Heusler AuAgZn2: theory against experiment

Lattice constant a: experiment: 6.296 Å (diffraction); 6.294 Å (L2_1 Cu2MnAl type, slow cooled to room temperature) | calculated: PBE 6.362 Å; r2SCAN 6.283 Å; PBEsol 6.241 Å
Volume: experiment: 15.60 Å³/atom (diffraction) | calculated: BLYP 17.48 Å³/atom; LDA 14.69 Å³/atom; revTPSS 14.87 Å³/atom; r2SCAN+D3(BJ) 15.29 Å³/atom; PBE+D3(BJ) 15.35 Å³/atom; PBE 16.1 Å³/atom; r2SCAN 15.5 Å³/atom; r2SCAN+rVV10 15.35 Å³/atom; PET-OMAD-S (machine-learned potential) 15.16 Å³/atom; PBEsol 15.2 Å³/atom; revPBE 16.42 Å³/atom; MACE-MPA-0 (machine-learned potential) 16.07 Å³/atom; HSE06 15.82 Å³/atom; PET-MAD-S 1.6 (machine-learned potential) 15.56 Å³/atom